First-principles data

When Mn2CoCuO6 (P1) is calculated with r²SCAN+U, the average volume per atom is 9.7 Å³/atom.
When BaZn2P2 (Pnma) (temperature: 300) is calculated with self-consistent phonons (a learned potential corrected by r²SCAN, on DFT's structure as the potential relaxed it when warm), the lowest static phonon frequency in the supercell at 300 K (SCPH, r2SCAN-corrected potential) is 39 cm⁻¹, the SCPH static frequency of the lowest cell-doubling phonon at 300 K with an r2SCAN-corrected MLIP is 39 cm⁻¹, the lowest static optical phonon frequency at Γ (SCPH, r²SCAN-corrected potential, 300 K) is 57 cm⁻¹, the degree of anharmonicity at 300 K (SCPH, machine-learned potential corrected to r2SCAN) is 0.23, the SCPH volume V at T = 300 K with an interatomic potential corrected to the r2SCAN level is 21.46 Å³/atom and the vibrational free energy F_vib at T = 300 K (SCPH, r²SCAN-corrected ML potential) is -21.3 meV atom⁻¹. Experiment gives BaZn2P2 (I4/mmm) a volume of 21.37 Å³/atom (diffraction).
When LiCsTe (P-6m2) is calculated with HSE06 hybrid DFT, the theoretical E_gap is 2.72 eV.
We ran r2SCAN meta-GGA on IrRbS2 (R3m) and found that its average volume per atom is 21.2 Å³/atom.